LDA run on K5H4F (Immm) (remark: doubtful: it includes the strain energy of another functional's geometry) finished: ΔHf = -0.8 eV per atom
WC run on ordered In0.5Ga0.5N (R3m), carbon replacing nitrogen (next to 1 Ga and 3 In), 1/14 substitution (remark: doubtful: the moment doesn't fit the electron count, so bands are partly filled on this k-mesh) finished: total spin moment ms of the cell = 0.846 Bohr magnetons, maximum site-projected spin moment = 0.318 Bohr magnetons
HSE06 run on L12 CrPt3 (Pm-3m), (311) surface, 5.8 Å film (remark: doubtful: it includes the strain energy of another functional's geometry) finished: E_surf = 2.0 J/m^2
PBEsol run on Zn3Al2Sn3N8 (Pm), neutral zinc self-interstitial, 32-atom simulation cell finished: electronic DOS in a window of about ±0.4 eV centered on the Fermi energy = 0.060 states/eV per atom
r2SCAN+D3(BJ) run on ordered TlOCl0.5Br0.5 (Pmm2), freestanding sheet, 3L (remark: doubtful) finished: mh* (harmonic average over directions) = 1.873 m_0
PBEsol run on c-boron monophosphide, chromium replacing boron, 1/27 substitution finished: theoretical occupied-unoccupied gap = 0.000 eV
r2SCAN+SOC run on chalcopyrite ZnGeP2 (I-42d), Rh substituting for Zn, 25% Rh finished: theoretical widest gap in the density of states around EF = 0.422 eV, theoretical occupied-unoccupied gap = 0.000 eV [measured: undoped ZnGeP2 (I-42d): band gap 2.0 eV (single crystal, absorption edge and electroreflectance)]
HSE12s run on ThCu2P2 (P-3m1), (11-20) facet, 7.9 Å thick layer finished: theoretical energy band gap = 0.8 eV
rev-vdW-DF2 run on LaAl (Cmcm), tin replacing aluminum (10-fold site), 1/16 substitution (remark: doubtful: it includes the strain energy of another functional's geometry) finished: substitution energy E_sub = -0.5 eV
r²SCAN run on PdGaO2 (R-3m), (11-20) facet, 13.2 Å thick layer finished: theoretical energy band gap = 0.0 eV
HSE06 run on β-aluminium titanate (Cmcm), germanium replacing oxygen (next to 3 Al and 1 Ti), 1/30 substitution finished: theoretical widest gap in the density of states around EF = 2.683 eV, theoretical occupied-unoccupied gap = 2.105 eV
SevenNet-0 (machine-learned potential) run on ordered BiAl0.25Ga0.75O3 (P2) finished: mean atomic volume = 14 Å³ per atom
r²SCAN run on Sc4RhGa3 (P4/mmm) finished: theoretical energy band gap = 0.0 eV
r²SCAN run on In3NPSb (Cm), neutral missing antimony atom (site 1 of 2), 36-atom simulation cell finished: electronic DOS in a window of about ±0.4 eV centered on the Fermi energy = 0.096 states/eV per atom
r²SCAN run on Zr4InN2 (Cmcm) finished: lattice constant a = 3.431 angstrom, b = 11.42 angstrom, c = 11.84 angstrom
PBEsol run on RbBiF6 (R-3), (11-20) surface, 15.7 Å film finished: E_surf = 0.1 J/m^2
GW (G0W0 from r2SCAN) run on Cd5HgS3Se3 (Cm) finished: theoretical widest gap in the density of states around EF = 1.151 eV, theoretical occupied-unoccupied gap = 1.151 eV
PBEsol run on ZrNiSi (P63mc), (11-20) surface, 4.0 Å film finished: workfunction = 4.2 eV
LDA run on HfTiSnS6 (Cm), freestanding sheet, 2L finished: theoretical energy band gap = 0.6 eV
PBEsol run on Y2Se3 (Fddd), (001) surface, 18.1 Å film finished: valence band maximum below the vacuum level = 5.1 eV
HSE06 run on MgIrP (P21/c), Pt substituting for Ir, 1 in 8 finished: substitution energy E_sub = 0.2 eV
PBEsol run on MnCo5Ga6 (Immm) finished: polycrystalline longitudinal elastic wave velocity vl = 5.165 km s⁻¹, transverse sound velocity vt of the polycrystalline aggregate = 2.643 km s⁻¹, ΘD (elastic) = 389.4 K
PBEsol run on Zr2Sn (Pnma) finished: electronic DOS in a window of about ±0.4 eV centered on the Fermi energy = 0.872 states/eV per atom
HSE06 run on Sr2ScNbO6 (P21/c), chlorine replacing oxygen (site 2 of 3), 1/24 substitution finished: theoretical occupied-unoccupied gap = 0.000 eV
SOGGA run on LaRhNiSnAs (P4/nmm), neutral boron interstitial defect, 30-atom simulation cell finished: electronic DOS in a window of about ±0.4 eV centered on the Fermi energy = 0.598 states/eV per atom
HSE06 run on Au3Ag2In (P-6m2) (remark: doubtful: it includes the strain energy of another functional's geometry) finished: ΔHf = 0.0 eV per atom
PBEsol+DMFT run on NbNiAl2 (I-4m2), cadmium replacing aluminum (site 2 of 2), 25% Cd substitution finished: largest long-lived d-shell local moment in the paramagnetic state = 0.166 Bohr magnetons, maximum instantaneous local moment of a d shell = 1.774 Bohr magnetons
EAM (force field) run on AgCu5 (P4/mmm), (110) facet, 5.6 Å thick layer finished: E_surf = 1.2 J/m^2
r²SCAN run on Sc4CTeS (Imma) finished: mass per unit volume = 3.725 g/cm^3, ⟨dNN⟩ = 2.414 angstrom, lattice constant a = 7.354 angstrom, b = 10.74 angstrom, c = 7.932 angstrom, average nearest-neighbor distance around Te (CN = 6) = 2.741 angstrom
r²SCAN run on CaIr2SiGe (I4mm), neutral missing iridium atom, 25-atom simulation cell finished: mean radial shift ⟨Δr⟩ of the defect's first neighbours (negative if inward) = -0.188 angstrom, greatest distance moved by any host atom = 0.242 angstrom
r2SCAN+rVV10 run on CdI2-type hafnium(IV) telluride, tungsten replacing hafnium, 1/9 substitution finished: electronic DOS in a window of about ±0.4 eV centered on the Fermi energy = 0.349 states/eV per atom
HSE06 run on La6AgGa (I4/mmm), (100) surface, 8.0 Å film (remark: doubtful: it includes the strain energy of another functional's geometry) finished: E_surf = 0.7 J/m^2